[PBEsol] ScTaO4 (space group I41md): computed min. direct gap = 3.491 eV
[DD-r2SCANH] tialite (Al2TiO5), (100) plane strained biaxially by +1.5%: computed min. direct gap = 6.192 eV
[SCAN0] InAl2NAs2 (space group P3m1), (0001) plane strained biaxially by -3%: computed min. direct gap = 0.800 eV, E_strain = 25.71 meV/atom, mean in-plane stress σ∥ (positive = tensile) = -7.019 GPa
[LDA] Zr3N4 (space group R-3m), (0001) plane strained biaxially by -1.6%: computed min. direct gap = 0.984 eV; vs experiment: unstrained Zr3N4 (cubic (c-Zr3N4), I-43d): band gap 1.6 eV
[r2SCAN+D3(BJ)] Zn4InGaO7 (space group P63/mmc), (0001) plane strained biaxially by -2.4%: computed min. direct gap = 1.510 eV
[r2SCANh] SnSi5 (space group I-4m2), +1.2% [110] uniaxial strain: computed min. direct gap = 0.909 eV
[HSE06] Bi2WO6 (space group Aea2), ε = -2.25% along [010], all other strain components zero: computed min. direct gap = 3.207 eV
[rev-vdW-DF2] Sb2ScAlO6 (space group R3m): computed min. direct gap = 3.345 eV
[evGW@r2SCAN] ScAlTa2O8 (space group Cmmm): computed min. direct gap = 4.867 eV
[DD-r2SCANH] InGa3P2As2 (space group R3m), applied [0001]–[1-100] shear of +1.12%: computed min. direct gap = 1.062 eV
[HSE06] PbZrO3 (space group P21/m): computed min. direct gap = 4.140 eV
[HSE06] Cu3AlGa2O6 (space group C2/m): computed min. direct gap = 2.808 eV
[HSE06] BeZnCd4S6 (space group Cm): computed min. direct gap = 2.738 eV
[r2SCANh] Ba4N2BrI (space group R-3m): computed min. direct gap = 1.902 eV
[DD-RSH-CAM] Li2SnF6 (space group P-31m): computed min. direct gap = 12.33 eV
[DD-RSH-CAM] In2AlP2As (space group I-4m2), external pressure of 3 GPa: computed min. direct gap = 1.870 eV
[HSEsol] CsK2ScP2O8 (space group P-3m1), -1.2% uniaxial strain along [11-20]: computed min. direct gap = 6.461 eV, E_strain = 0.887 meV/atom, uniaxial normal stress (compression negative) = -1.635 GPa
[rMGGAC] wurtzite InP (space group P63mc), +1.5% uniaxial strain along [1-100] (remark: doubtful: the run may have ended in a false, metastable or unconverged electronic or spin state): computed min. direct gap = 1.923 eV; vs experiment: InP (P63mc): band gap 1.42 eV (nanostructure, 300 K, photoluminescence)
[HSE06] Mg2V2O7 (space group P-1), (010) plane strained biaxially by -1%: computed min. direct gap = 4.328 eV
[CAM-B3LYP] ordered HfS1.5Se0.5 (space group Pm): computed min. direct gap = 4.398 eV
[r2SCAN] In2S3 (space group Pbcn): computed min. direct gap = 1.041 eV; vs experiment: In2S3 (β, I41/amd): smallest direct gap 2.03 eV (300 K, optical)
[HSE06] Rb2AcYSe4 (space group P2/m): computed min. direct gap = 3.006 eV
[HSE06] ordered Rb0.5Li0.5O (space group P63/mmc): computed min. direct gap = 3.115 eV
[r2SCAN] Ba3In2O6 (space group I4/mmm), +2% biaxial strain in the (110) plane: computed min. direct gap = 1.779 eV
[HISS] Hf3Zr2S6Se4 (space group P3m1), at 2 GPa: computed min. direct gap = 1.797 eV
[DD-r2SCANH+SOC] ordered CdSe0.6Te0.4 (space group Imm2), (010) plane strained biaxially by +1.6%: computed min. direct gap = 1.387 eV; vs experiment: CdSe0.6Te0.4 (hexagonal, P63mc): band gap 1.55 eV (film, optical absorption)
[HISS] In2ZnHfN4 (space group Pm): computed min. direct gap = 2.375 eV, hole effective mass (harmonic mean over directions) = 0.556 m_e
[LDA] Mg2Cd2Hg2TeS5 (space group C2), +1.5% [010] uniaxial strain: computed min. direct gap = 0.540 eV
[HSE12s] Al3GaS3Se3 (space group R3): computed min. direct gap = 2.185 eV, hole effective mass (harmonic mean over directions) = 0.861 m_e
[HSE06] ZnZrF6 (space group R-3): computed min. direct gap = 8.664 eV
[RS-DDH] CsAuO2 (space group C2/m): computed min. direct gap = 3.552 eV, median photon energy of the optical transitions = 9.085 eV
[HSE06] beta-cristobalite SiO2 (space group I-42d), +4.5% (100) biaxial strain, out-of-plane dimension fixed: computed min. direct gap = 6.992 eV, E_strain = 21.83 meV/atom, mean in-plane stress σ∥ (positive = tensile) = 5.402 GPa; vs experiment: unstrained SiO2 (P42/mnm): optical gap 8.75 eV (single crystal, 290 K, optical absorption threshold)